Calculations on HfAgZn₂ in No. 216 with rSCAN yield a volume of 16.5 Å³ per atom. Calculations on Ga3Al2AsSb4 in R3m (-2.4% uniaxial strain along [0001]) with PBEsol yield a volume of 27.3 Å³ per atom. With PBEsol, we obtain for Nb4Cu in Fmmm a volume of 16.4 Å³ per atom. With HSE06, we obtain for SrAgLiSi2 in I-4m2 a volume of 20.2 Å³ per atom. Calculations on Cs₃KAu₂AsP in No. 6 with OFR2 yield a volume of 33.1 Å³ per atom. With vdW-DF2, we obtain for TiAgCuSn in No. 216 a volume of 19.0 Å³ per atom. Calculations on GaAlP2 in C2/m (at 0.5 GPa) with r2SCAN yield a volume of 20.6 Å³ per atom. Calculations on Ba₂V₃O₉ in No. 4 (ε_[001] = +1.5%, uniaxial) with HSE06 yield a volume of 15.2 Å³ per atom. When unstrained Ba2V3O9 (P21) is measured, the volume is 14.70 Å³/atom (diffraction). With PBEsol+D3(BJ), we obtain for Cd2HgZnSe4 in Pmm2 a volume of 26.3 Å³ per atom. Calculations on BiSc₂AlN₄ in No. 47 with r2SCAN+SOC yield a volume of 12.0 Å³ per atom. Calculations on Cu2Sb-type MnGeAl in P4/nmm with r2SCAN yield a volume of 14.4 Å³ per atom. In the lab, it shows a volume of 15.15 Å³/atom (diffraction). With PBEsol, we obtain for SrZn₂O₃ in No. 71 (-1.5% (001) biaxial strain) a volume of 12.0 Å³ per atom. With PET-OMat-S (machine-learned potential), we obtain for InGa₂P₃ in No. 119 a volume of 22.6 Å³ per atom. Calculations on W5NbAl2 in P-4m2 with PET-OMAD-S (machine-learned potential) yield a volume of 15.5 Å³ per atom. Calculations on KMg₄Sb₃ in No. 123 (pressurized to 2 GPa) with rSCAN yield a volume of 28.5 Å³ per atom. With WC, we obtain for KSnS3 in P-1 (-1.5% biaxial strain in the (001) plane) a volume of 27.0 Å³ per atom.